Computed values

Experimentally, CSi (P63mc) has a volume of 10.36 Å³/atom (6-layer polytype, diffraction). According to Tersoff (force field), 6H-CSi in P63mc, No. 186 (starting from P63mc structure 1) has a volume of 10.1 Å³ per atom.
Experimentally, AgBr6Cs2Sb (Fm-3m) has a = 11.158 Å (single crystal, single-crystal X-ray diffraction). According to r2SCAN meta-GGA, AgBr6Cs2Sb double perovskite in Fm-3m, No. 225 has a density of 4.569 g/cm³, a mean distance to the nearest neighbour of 3.037 Å, a lattice constant a of 11.23 Å and a mean distance from the Sb site to its 6 nearest neighbours of 2.802 Å.
At the DFT-LDA level, HgCd2S3 in P3m1 (remark: doubtful: the gap is so narrow that the bands may be inverted) shows a hole mass (harmonic mean over directions) of 0.109 m_e.
According to DFT (PBEsol), B32 GaLi (remark: doubtful) has a density of states within about 0.4 eV of the Fermi level of 0.134 states/eV per atom.
At the DFT (PBEsol) level, ordered Sc0.25Ga0.25Al0.5N in P4mm, No. 99 (under uniaxial strain of -1% in the [001] direction) shows a transverse speed of sound in a polycrystal of 5.915 km/s and an elastic Debye temperature of 922.5 K.
According to DFT (PBEsol), ZrO2 in P42/nmc (+3% biaxial strain in the (001) plane) has an energy relative to the unstrained cell of 32.72 meV/atom and a mean in-plane stress, positive in tension of 15.43 GPa.
At the DFT (PBEsol) level, AlB2-type B2Nb shows a bulk modulus of 303 GPa.
At the DFT (PBEsol) level, ordered Ga0.5Al0.5P in P-4m2, No. 115 (+2.4% equibiaxial strain in (110)) shows a hole mass (harmonic mean over directions) of 0.254 m_e, a shear modulus (Hill average) of 48.21 GPa, a Young's modulus (Hill average) of 119.9 GPa, an energy relative to the unstrained cell of 8.816 meV/atom and a Poisson's ratio (Hill average) of 0.243.
At the DFT (PBEsol) level, zircon LuO4V (pressurized to 9 GPa) shows a lowest optical phonon at the zone centre (negative if imaginary) of -39.35 cm⁻¹.
As measured, Zn (P63/mmc) has a highest zone-centre phonon of 4.57 THz (hcp, 80 K, Γ3+ mode). At the r2SCAN meta-GGA level, hcp Zn in P63/mmc (remark: without LO-TO splitting) shows a highest zone-center phonon frequency of 129 cm⁻¹.
At the GFN1-xTB (tight binding) level, zincblende BN (under uniaxial strain of +1.5% in the [110] direction) shows an energy relative to the unstrained cell of 3.440 meV/atom and a uniaxial stress, positive in tension of 12.30 GPa.
According to r2SCAN meta-GGA, C15 LaPt2 in Fd-3m, No. 227 has a resistivity at 300 K of 26.6 μΩ cm.
According to PET-OMat-S (machine-learned potential), NiAgIr2 in P4/mmm has a volume of 14.3 Å³ per atom.
According to DFT (PBEsol), Ag2AuIn in P3m1, No. 156 has an elastic constant C13 of 92.71 GPa, an elastic constant C33 of 164.7 GPa, an elastic constant C44 of 33.37 GPa, a Drude plasma energy (mean over directions) of 6.824 eV, a Drude plasma energy (in the basal plane) of 6.549 eV and a Drude plasma energy (along c) of 7.344 eV.
At the PET-MAD-S 1.6 (machine-learned potential) level, fluorite-type AuIn2 (under uniaxial strain of -2% in the [110] direction) shows an energy relative to the unstrained cell of 1.368 meV/atom and a uniaxial stress, positive in tension of -0.875 GPa.
At the PET-MAD-S 1.6 (machine-learned potential) level, zincblende GaSb in F-43m, No. 216 (-1% equibiaxial strain in (001)) shows a volume of 28.6 Å³ per atom.
According to HSE06@PBE, YBi2O4I in P4/mmm has a theoretical smallest direct gap of 2.856 eV.
According to DFT (PBE), ordered BaTe0.5Se0.5 in P4/mmm, No. 123 (remark: doubtful: it includes the strain energy of another functional's geometry) has an energy of mixing from BaSe and BaTe in the Fm-3m structure of 22.41 meV/atom.
According to DFT-LDA, C2CaCdO6 in R-3, No. 148 has a volume of 11.3 Å³ per atom.
At the DFT (PBEsol) level, C2HfTa in P4/nmm, No. 129 shows an elastic constant C33 of 676.3 GPa, an elastic constant C44 of 192.7 GPa, a Poisson's ratio (Hill average) of 0.201, a longitudinal speed of sound in a polycrystal of 6.528 km/s, a transverse speed of sound in a polycrystal of 3.992 km/s and an elastic Debye temperature of 581.0 K.
According to DFT (PBEsol), B6Sr in Pm-3m, No. 221 has a bulk modulus of 152 GPa.
Measurements on Pb (Fm-3m) find a volume of 30.33 Å³/atom (diffraction). According to PET-OMAD-S (machine-learned potential), face-centered cubic Pb has a volume of 30.1 Å³ per atom.
According to DFT (PBEsol), ordered LaAs0.75P0.25 in Pm-3m, No. 221 has a theoretical band gap of 0.00 eV.
At the DFT (PBEsol) level, Al2BP3 in I-4m2 (+1% uniaxial strain along [100]) shows a lowest optical phonon at the zone centre (negative if imaginary) of 119.0 cm⁻¹, a mean lattice thermal conductivity at 300 K of 42.55 W/(m K), a lattice thermal conductivity across the c axis at 300 K of 47.38 W/(m K) and a mean lattice thermal conductivity at 300 K with a single isotope of each element of 42.90 W/(m K).
According to DFT (PBEsol), Mo2NbTi in Cmmm, No. 65 has a volume of 15.8 Å³ per atom.
At the DFT (PBEsol) level, TiNiSi in F-43m (remark: doubtful) shows a static dielectric constant of 27.5.
In experiments on Cd (P63/mmc), the resistivity is 6.8 μΩ cm (hexagonal, single crystal, in the basal plane, 293 K), the resistivity is 7.79 μΩ cm (hcp, along c, 298 K) and the electron–phonon coupling constant is 0.38 (hcp). According to DFT (PBEsol), hcp Cd in P63/mmc, No. 194 has a lowest optical phonon at the zone centre (negative if imaginary) of 39.54 cm⁻¹, a resistivity from phonons at 300 K (in the basal plane) of 7.315 μΩ cm, a resistivity from phonons at 300 K (along c) of 8.978 μΩ cm, an electron-phonon coupling constant λ of 0.430 and an electrons' mean free path at 300 K of 16.30 nm.
When O2Sn (P42/mnm) at ambient pressure is measured, the shear modulus is 101.8 GPa (single crystal, average of measured elastic constants), the Young's modulus is 230 GPa (typical, dense ceramic) and the C11 is 261.7 GPa (single crystal). When O2Sn (cassiterite (rutile structure), P42/mnm) at ambient pressure is measured, the C12 is 177.2 GPa (298 K). At the DFT (PBEsol) level, cassiterite (O2Sn) (pressurized to 3 GPa) shows a hole mass (harmonic mean over directions) of 1.364 m_e, a shear modulus (Hill average) of 87.99 GPa, a Young's modulus (Hill average) of 231.1 GPa, an elastic constant C11 of 242.1 GPa and an elastic constant C12 of 181.3 GPa.
According to AM05, TaW3 in Pm-3m, No. 221 (same cell size and shape as TaCo3) has a density of states within about 0.2 eV of the Fermi level of 0.982 states/eV per atom and a mean Fermi velocity of 4.953 10⁵ m/s.
Experiment gives Li3Sb (Fm-3m) a smallest direct gap of 3.1 eV (film, optical). According to DFT-LDA, Li3Sb in Fm-3m, No. 225 (under uniaxial strain of +1% in the [111] direction) has a theoretical smallest direct gap of 2.632 eV.
In experiments on F2HNa (R-3m) at ambient pressure, the volume is 11.98 Å³/atom (diffraction). According to DFT-LDA, F2HNa in R-3m, No. 166 (pressurized to 4 GPa) has a volume of 10.1 Å³ per atom.
According to DFT (PBEsol), ordered CdS0.5Se0.5 in P-4m2, No. 115 (-2.4% equibiaxial strain in (001)) has a bulk modulus of 60 GPa.